{"formula": "Fe2SbTe", "sg": "P-6m2", "case": "+0.8% uniaxial strain along [0001]", "xc": "PBEsol", "⟨ε_⊥⟩ [%]": -0.256}
{"formula": "wurtzite GaSb", "sg": "P63mc", "case": "-1% biaxial strain in the (0001) plane", "xc": "r2SCAN", "strain energy E_s [meV per atom]": 2.752, "average in-plane normal stress (+ tensile, − compressive) [GPa]": -1.385}
{"formula": "Ge₂N₂O", "sg": "C2/m, No. 12", "xc": "MACE-MPA-0 (machine-learned potential)", "volume per atom [Å³/atom]": 11, "measured": "Ge2N2O (Cmc21): volume 13.68 Å³/atom (diffraction)"}
{"formula": "ordered Ga₀.₅Al₀.₅As", "sg": "P3m1, No. 156", "xc": "PBE", "ΔH_f [eV/atom]": -0.4}
{"formula": "AlBe", "sg": "P6̄m2, No. 187", "case": "at a pressure of 6 GPa", "xc": "LDA", "DOS within ~0.2 eV of E_F [states/eV per atom]": 0.391, "average electron speed at the Fermi level [10⁵ m/s]": 11.31}
{"formula": "Co₂Ni₅Pt", "sg": "P4/mmm, No. 123", "xc": "PET-OMat-S (machine-learned potential)", "volume per atom [Å³/atom]": 11}
{"formula": "Mg2ScSbO2", "sg": "I4/mmm", "case": "at 4 GPa", "xc": "PW91", "volume per atom [Å³/atom]": 15}
{"formula": "CsCl-type CoFe", "case": "at a pressure of 1.5 GPa", "xc": "SevenNet-0 (machine-learned potential)", "volume per atom [Å³/atom]": 10, "measured": "CoFe (Pm-3m) at ambient pressure: volume 11.66 Å³/atom (diffraction)"}
{"formula": "fluorite-type PtGa2", "sg": "Fm-3m", "xc": "PBE", "DOS within ~0.2 eV of E_F [states/eV per atom]": 0.419, "average electron speed at the Fermi level [10⁵ m/s]": 9.733}
{"formula": "Cu₂GaInSe₄", "sg": "I4̄, No. 82", "xc": "PBE", "volume per atom [Å³/atom]": 24}
{"formula": "sinoite (disilicon dinitride oxide)", "xc": "PBEsol", "remark": "without LO-TO splitting", "maximum zone-center phonon frequency (no LO-TO splitting) [1/cm]": 1053}
{"formula": "CaFCl", "sg": "P4/nmm", "case": "+1.5% biaxial strain in the (001) plane", "xc": "LDA", "strain energy E_s [meV per atom]": 2.045, "average in-plane normal stress (+ tensile, − compressive) [GPa]": 1.389}